Computed values

## NiAu$_4$Cu$_3$Sn$_4$ (Pmmm), neutral tin antisite on the copper site (site 3 of 3), 24-atom host supercell, chemical potentials taken from the elemental phases
WC results
remark: doubtful: it includes the strain energy of another functional's geometry
ΔE$_f$: 1.10 eV

## Fe$_6$ZrGe$_4$ (0001) (R$\bar{3}$m), 13.1 Å thick
r2SCAN+rVV10 results
remark: not the ground state
workfunction: 5.21 eV

## ordered MoAs$_{0.75}$P$_{0.25}$ (Pm), neutral phosphorus vacancy, 32-atom supercell
HSE12s results
density of states within about 0.4 eV of the Fermi energy: 0.466 states/eV per atom

## La$_3$PdIn$_{11}$ (P4/mmm), neutral indium vacancy (site 3 of 4), 30-atom host supercell, chemical potentials taken from the elemental phases
r2SCAN meta-GGA results
ΔE$_f$: 1.05 eV

## B$_2$CS (110) (I$\bar{4}$2d), 8.8 Å thick
r2SCAN+rVV10 results
CBM depth below vacuum: 4.16 eV

## W3Mo3Al2 (Pmm2), V substituting for W (site 1 of 2), 1 in 12
r2SCAN meta-GGA results
density of states within about 0.4 eV of the Fermi energy: 0.391 states/eV per atom

## D019 MoCo$_3$
r2SCAN meta-GGA results
density of states within about 0.4 eV of the Fermi energy: 0.712 states/eV per atom
spin polarization near the Fermi level: 1.71 %
largest on-site spin moment: 0.817 Bohr magnetons

## La$_2$RuZn$_4$ (100) (P4/nmm), 7.1 Å thick
optPBE-vdW results
workfunction: 3.80 eV

## Sc$_3$AsTe$_2$ (C2/c)
HSE06 hybrid DFT results
density of states within about 0.4 eV of the Fermi energy: 0.436 states/eV per atom

## Ba2CrO3F (P4/nmm)
r2SCAN+rVV10 results
remark: doubtful: it includes the strain energy of another functional's geometry
heat of formation: -3.10 eV atom⁻¹

## MgLa$_2$P$_2$ (101) (P4/mbm), 10.6 Å thick
r2SCAN meta-GGA results
remark: doubtful: the gap is so narrow that the bands may be crossed or inverted
theoretical E$_g$^dir: 0.135 eV

## Hg$_2$Zn$_2$SeTe$_3$ (Pm), neutral mercury vacancy (site 4 of 4), 32-atom host supercell, chemical potentials taken from the elemental phases
HSE06 hybrid DFT results
remark: doubtful: it includes the strain energy of another functional's geometry
ΔE$_f$: 1.92 eV

## KHBr2 (P63/mmc)
DFT (PBEsol) results
lowest zone-centre optic mode frequency (negative when imaginary): 10.06 cm-1

## RhCo$_5$Ni$_4$ (P1), palladium substituting for nickel (site 2 of 4), sublattice concentration 1/12
HSEsol results
density of states within about 0.4 eV of the Fermi energy: 0.319 states/eV per atom
spin polarization near the Fermi level: -37.88 %
total magnetization of the cell: 42.92 Bohr magnetons
largest on-site spin moment: 2.270 Bohr magnetons

## NiSe$_2$ (P$\bar{3}$m1), freestanding sheet, 2 monolayers
r2SCAN meta-GGA results
workfunction: 5.16 eV

## NiSn$_4$ (100) (P4/nbm), 9.4 Å thick
HSE03 results
workfunction: 4.35 eV

## Mg5AuZn2 (Fmmm), neutral Au interstitial, 32-atom cell
DFT (PBEsol) results
density of states within about 0.4 eV of the Fermi energy: 0.317 states/eV per atom

## LaY$_3$Ag$_2$ (P4/mmm)
r2SCAN meta-GGA results
density of states within about 0.4 eV of the Fermi energy: 1.046 states/eV per atom
G$_{Hill}$: 23.29 GPa
VRH Young's modulus: 60.04 GPa
elastic constant C$_{11}$: 78.10 GPa
elastic constant C$_{12}$: 35.75 GPa
elastic constant C$_{13}$: 34.75 GPa

## Pb$_3$S$_2$Te (010) (C2/c), 13.0 Å thick
HISS results
ionization energy: 5.22 eV

## CaLa$_2$ZrO$_6$ (P2$_1$/c)
DFT (PBEsol) results
bulk modulus B$_0$: 139 GPa

## scheelite-type KTcO$_4$ (001) (I4$_1$/a), 6.3 Å thick
r2SCAN meta-GGA results
average nearest-neighbor distance: 1.887 Å
distance between the top and bottom atomic planes of the slab: 5.005 Å
minimum distance between any two atoms: 1.703 Å

## Al$_8$N$_2$P$_4$SbAs (Amm2)
r2SCAN meta-GGA results
density of states within about 0.4 eV of the Fermi energy: 0.042 states/eV per atom
mixing enthalpy with respect to Pmm2 Al$_4$NP$_2$As and Pmm2 Al$_4$NP$_2$Sb: 6.168 meV atom⁻¹

## V$_3$W$_5$ (Im$\bar{3}$m)
r2SCAN+SOC results
density of states within about 0.4 eV of the Fermi energy: 0.609 states/eV per atom

## MgIrCoAl (110) (F$\bar{4}$3m), 4.2 Å thick
HSE06 hybrid DFT results
density of states within about 0.2 eV of the Fermi energy: 0.325 states/eV per atom
spin polarization near the Fermi level: -18.16 %
largest on-site spin moment: 2.003 Bohr magnetons

## Ga$_3$BP$_4$ (P$\bar{4}$m2), tin substituting for gallium (site 2 of 2), sublattice concentration 1/12
TASK results
remark: doubtful: the moment doesn't fit the electron count, so bands are partly filled on this k-mesh
theoretical widest DOS gap near the Fermi level E$_F$: 1.174 eV
theoretical electronic gap between occupied and empty levels: 0.000 eV

## BaMnRhP2 (I-4m2)
DFT (PBEsol) results
lowest zone-centre optic mode frequency (negative when imaginary): 89.44 cm-1

## W$_2$Mo$_7$Pt$_3$ (Pm), hafnium substituting for tungsten (site 2 of 2), sublattice concentration 1/4
SevenNet-l3i5 (machine-learned potential) results
substitution energy: -1.23 eV

## AgCuIn$_2$Se$_4$ (100) (I$\bar{4}$2m), 11.8 Å thick
HSE06 hybrid DFT results
theoretical band gap E$_g$: 0.98 eV
experiment: AgCuIn2Se4 (alloy, I-42d): band gap = 1.09 eV (film, 300 K, optical transmission)

## Hf3C2 (R-3m), (11-20) surface, 8.2 Å film
HSE06 hybrid DFT results
remark: doubtful: it includes the strain energy of another functional's geometry
surface energy: 2.98 J/m²

## La$_2$Y$_2$Zn$_3$Ga (R3m)
HSE06 hybrid DFT results
heat of formation: -0.44 eV atom⁻¹

## CsTiTe2 (C2/c), neutral Ti vacancy, 32-atom cell, from the pure elements
DFT (PBEsol) results
ΔE$_f$: 1.78 eV

## TiPd$_8$ (001) (I4/mmm), 7.7 Å thick
MACE-MPA-0 (machine-learned potential) results
surface energy: 1.68 J/m²